Calculated properties

Compound	Space group	System	Theory	Remark	Result	measured
Hg3S2Te	Imm2	-	HSE06	-	theoretical VBM–CBM gap 0.00 eV	-
β-CoGa	-	+3.6% uniaxial strain along [001]	HSE06	-	theoretical VBM–CBM gap 0.00 eV	-
In4Ga2Se5S	P3m1	+1.2% uniaxial strain along [1-100]	HSE06+D3	-	conduction-band effective mass 0.15 m₀	-
carbon dioxide (CO2)	Cmce	at 0.5 GPa	r2SCAN+D3(BJ)	-	Hill-averaged shear modulus GH 6.13 GPa; isotropic Young's modulus in the Voigt–Reuss–Hill (VRH) scheme 15.92 GPa; VRH Poisson's ratio 0.298	CO2 (Pa-3) at ambient pressure: Poisson's ratio 0.26 (80 K); CO2 (solid, Pa-3) at ambient pressure: Young's modulus 13.12 GPa (80 K)
Zr2IrRu3	R-3m	+1.5% biaxial strain in the (0001) plane	PET-OMAD-S (machine-learned potential)	-	strain energy per atom 7.935 meV atom⁻¹; average in-plane stress (σxx + σyy)/2 (tensile > 0) 5.000 GPa	-
BaAg2ZnSi	Imm2	-	r2SCAN+SOC	-	ΔEf -0.18 eV per atom	-
Hf2Ni2AlAs	I-42d	+2% uniaxial strain along [001]	HSE06	-	theoretical VBM–CBM gap 0.70 eV	-
LaGa2	P6/mmm	+1% uniaxial strain along [1-100]	LDA	-	average DOS within approximately ±0.2 eV of the Fermi level 0.600 states/eV per atom; Fermi-surface average of vF 4.246 10⁵ m/s; strain energy per atom 1.055 meV atom⁻¹; uniaxial stress (+ tensile, − compressive) 1.491 GPa	-
La2Li3AlGa4	P-4m2	-	PBEsol	-	ΔEf -0.43 eV per atom	-
Au4Zn4Ge	I4/mmm	-	PBEsol	-	K0 124 GPa	-
V3NP	I4/mcm	-	PBEsol	doubtful: the cell is unstable against strain in DFT	C11 444.8 GPa; C12 153.3 GPa; C13 148.1 GPa; C33 479.9 GPa; C44 -16.25 GPa	-
C3H20N4Se10	Fmm2	-	r2SCAN+rVV10	-	mean atomic volume 15.3 Å3/atom	-
NbVRu3Si2	R3m	+3% biaxial strain in the (0001) plane	MS-PBEl	doubtful: the gap is so narrow that the bands may be crossed or inverted	theoretical VBM–CBM gap 0.14 eV	-
TiAgAl	P63/mmc	-	LDA	-	mean atomic volume 15.7 Å3/atom	-
Ag7Zr6F31	R-3	-0.5% uniaxial strain along [11-20]	HSE06	-	cell length c 9.923 angstrom; D_calc 5.582 g cm⁻³; average nearest-neighbor distance 2.171 angstrom; d_min(Ag–first shell) 2.475 angstrom; longest Ag bond length in the first coordination shell 3.169 angstrom; average strain perpendicular to the loading direction 0.190 %	unstrained Ag7Zr6F31 (R-3): a = 14.009, c = 9.79 Å
CoIn2Ni2	I4mm	-	PBEsol	-	theoretical VBM–CBM gap 0.00 eV	-